DFT results

We ran r2SCAN meta-GGA on BaNiF4 (Cmc2_1) and found that its net magnetization is 0.33 μB per atom.
We ran PET-OMAD-S (machine-learned potential) on a neutral platinum antisite on the copper site in Pt3Cu (Cmmm) (supercell of 32 atoms, under copper-rich conditions) and found that its E_f is 0.75 eV.
When the NaGdSe2 (11-20) surface (R-3m) (8.3 Å slab) is calculated with DFT (PBEsol), the largest atomic spin magnetic moment is 6.934 μB.
When CoPt4Ni4 (I4/mmm) is calculated with r2SCAN+rVV10, the DOS within ~0.4 eV of EF is 1.016 states/eV per atom, the electron spin polarization in an energy window around EF is -57.77 % and the largest atomic spin magnetic moment is 2.152 μB.
When the CaMg2S3 (10-10) surface (P-3m1) (9.8 Å slab) is calculated with DFT (PBEsol), the surface energy γ is 1.37 J m-2.
We ran MEAM (force field) on the Co2Pt (100) surface (Pnma) (5.1 Å slab) (remark: doubtful: this method may have relaxed the cell to another structure than the given one) and found that its surface energy γ is 2.75 J m-2.
When a neutral vacant silicon site in SrRhGe2Si (I4mm) (45-site supercell) is calculated with HSE06 hybrid DFT, the DOS within ~0.4 eV of EF is 0.312 states/eV per atom.
We ran HSE06 hybrid DFT on a lanthanum atom occupying an yttrium lattice site (5-fold site) in Y5Co2Si (Fmmm) (1 of 20 replaced) and found that its substitution energy E_sub is -0.14 eV.
When a germanium atom occupying an oxygen lattice site in hexagonal HgO (1 of 12 replaced) is calculated with DD-RSH-CAM, the theoretical largest gap near EF is 1.624 eV and the theoretical electronic gap between occupied and empty levels is 1.624 eV. As measured, undoped HgO (Pnma) has a band gap of 2.2 eV (at an unstated temperature).
When WMo2ReSe8 (Pm) is calculated with rVV10, the mean atomic volume is 21.2 Å^3/atom.
We ran HISS on a slab cut parallel to the (11-20) plane of MgYAu4Zn2 (~9 Å thick, outermost Au replaced by Cu) and found that its workfunction is 3.72 eV.
We ran r2SCAN meta-GGA on Ta2W3Si10 (C2/m) and found that its mean atomic volume is 13.9 Å^3/atom.
When the UCuBi2 (100) surface (P4/nmm) (6.8 Å slab) is calculated with r2SCAN meta-GGA (remark: not the ground state; doubtful: it includes the strain energy of another functional's geometry), the surface energy γ is 0.59 J m-2.
When the NiCuF6 (11-20) surface (R-3) (4.9 Å slab) is calculated with HSEsol, the largest atomic spin magnetic moment is 2.166 μB.
We ran DFT (PBEsol) on the CaB2C2 (100) surface (I4/mcm) (5.3 Å slab) and found that its surface energy γ is 2.61 J m-2.
We ran r2SCAN-L on the Rh2ZnSn4 (10-11) surface (R-3m) (11.1 Å slab) (remark: doubtful: it includes the strain energy of another functional's geometry) and found that its surface energy γ is 0.76 J m-2.